DFT results

r2SCAN+rVV10 gives CrGeTe3 (chromium germanium telluride) (R-3, rhombohedral) a formation enthalpy of -0.30 eV per atom. HSEsol predicts that NaAgGa2Te4 (I-4m2) has a calculated band gap of 0.78 eV. DFT-r2SCAN gives AgScHf2O6 (C2/m, monoclinic) a volume of 16.2 Å3/atom. DFT-r2SCAN predicts that AgCuO2 (R-3m, rhombohedral) has a volume of 11.7 Å3/atom. Experimentally, it has a volume of 12.39 Å³/atom (diffraction). r2SCAN+U gives Li2Ni3CoO8 (P-1, triclinic) (remark: the magnetic order is undecided) a magnetization M of 0.07 μB per atom. r2SCAN+rVV10 predicts that Mg5N2TeCl2 (I4/mmm) has a volume of 17.5 Å3/atom. DFT-HSE06 gives BaAuAs (P6_3/mmc, hexagonal) a volume of 27.5 Å3/atom. DFT-r2SCAN gives NaTa(BO3)2 (R-3) a theoretical density of 4.88 g/cm³, a decomposition energy ΔEd (compound minus competing phases) of 20 meV/atom and a cohesive energy of 6.58 eV per atom.